Simulation summary

* Cs2SnF6 (cesium hexafluorostannate) (P-3m1): hybrid DFT (HSE06) calculated min. direct gap 8.13 eV
* CmBO3 (P-1): hybrid DFT (HSE06) calculated min. direct gap 5.70 eV
* crednerite (CuMnO2): r²SCAN+rVV10 calculated min. direct gap 1.06 eV
* CsLuO2 (R-3m): hybrid DFT (HSE06) calculated min. direct gap 4.11 eV
* Cs3Sb7 (P21/m): hybrid DFT (HSE06) calculated min. direct gap 1.37 eV
* K2NaIrF6 (Fm-3m): hybrid DFT (HSE06) calculated min. direct gap 4.64 eV
* Nb3SBr7 (P3m1): HSE06+D3 calculated min. direct gap 1.62 eV, density 5.50 g/cm3, energy above the convex hull of competing phases -49 meV per atom
* Ba2ZnF6 (I4/mmm): r²SCAN0 calculated min. direct gap 9.56 eV, density 5.63 g/cm3, energy above the convex hull of competing phases 7 meV per atom
* LiScSe2 (P42/mmc): hybrid DFT (HSE06) calculated min. direct gap 1.64 eV
* W2MoO9 (Cmm2): DFT (r2SCAN) calculated min. direct gap 2.69 eV
* Na2MoF6 (C2/m): r²SCAN+U calculated min. direct gap 1.91 eV
* Ca2AlAsO6 (R-3): hybrid DFT (HSE06) calculated min. direct gap 4.66 eV
* KNiRuO4 (P-1): r²SCAN+U calculated min. direct gap 1.09 eV
* Mn5O8 (R-3m): r²SCAN+U calculated min. direct gap 0.74 eV
* Pd2Th3O8 (I4/mmm): hybrid DFT (HSE06) calculated min. direct gap 2.83 eV
* TaO2Cl2 (P2/c): hybrid DFT (HSE06) calculated min. direct gap 2.40 eV
* ordered Mg0.6Cd0.2Zn0.2Te (R3m): hybrid DFT (HSE06) calculated min. direct gap 2.14 eV
* Ba2EuBiO6 (Fm-3m): r²SCAN+rVV10 calculated min. direct gap 0.35 eV
* Ge2SiO6 (C2/m): hybrid DFT (HSE06) calculated min. direct gap 4.61 eV
* KCdCl3 (potassium cadmium trichloride) (R-3): hybrid DFT (HSE06) calculated min. direct gap 5.37 eV
* NiIrPS3 (P21): r²SCAN+rVV10 calculated min. direct gap 0.36 eV
* GeI3Cl (R3m): hybrid DFT (HSE06) calculated min. direct gap 2.01 eV
* SrCrF4 (I4/mcm): hybrid DFT (HSE06) calculated min. direct gap 4.96 eV
* Tl2Cd2Te3 (Pnnm): DFT (r2SCAN) calculated min. direct gap 1.11 eV
* Li2MgNiH4 (I-4): hybrid DFT (HSE06) calculated min. direct gap 2.39 eV
* skutterudite cobalt triarsenide: hybrid DFT (HSE06) calculated min. direct gap 0.69 eV [experiment: band gap = 0.25 eV (skutterudite, approximate)]
* Hf(CN2)2 (hafnium carbodiimide) (C2/c): DFT (r2SCAN) calculated min. direct gap 3.09 eV
* Ca3SiO (Pm-3m): hybrid DFT (HSE06) calculated min. direct gap 0.44 eV [experiment: Ca3SiO (Pnma): band gap = 0.87 eV (powder, diffuse reflectance)]
* RbSbF6 (rubidium hexafluoroantimonate) (R-3): hybrid DFT (HSE06) calculated min. direct gap 7.74 eV, density 3.76 g/cm3
* Ra2AcBiO6 (I4/m): r²SCANh calculated min. direct gap 3.80 eV, density 9.03 g/cm3, energy above the convex hull of competing phases -75 meV per atom
* LuAgCdTe3 (R3m): hybrid DFT (HSE06) calculated min. direct gap 2.05 eV
* RuBr2F2 (Cmmm): hybrid DFT (HSE06) calculated min. direct gap 2.32 eV